Simulation summary

[DFT-PBEsol] YVAs2 in P4/mmm, -3% biaxial strain in the (001) plane: magnetic moment = 0.0 μB/atom
[DFT-r2SCAN] CdCoO2 in R-3m, -3.6% biaxial strain in the (11-20) plane: magnetic moment = 0.8 μB/atom
[PBE+D3(BJ)] V2Sn3S2Se8 in P3m1: magnetic moment = 0.2 μB/atom
[PBE+D3(BJ)] TaHfVSe6 in P3m1, biaxial ε∥ = +1.5%, (0001) plane: magnetic moment = 0.1 μB/atom
[DFT-PBE] cubic perovskite BaRuO3 in Pm-3m (remark: doubtful): magnetic moment = 0.3 μB/atom [measured: saturation moment per atom 0.16 μB (3C cubic perovskite)]
[DFT-HSE06] Mn2Ca2N in P4/mmm: magnetic moment = 0.0 μB/atom
[vdW-DF-cx] NbVSe4 in P-6m2, (0001) biaxial strain, ε∥ = +1.6%, ε⊥ = 0: magnetic moment = 0.1 μB/atom
[DFT-PBEsol] Li7Mo in Fm-3m: magnetic moment = 0.4 μB/atom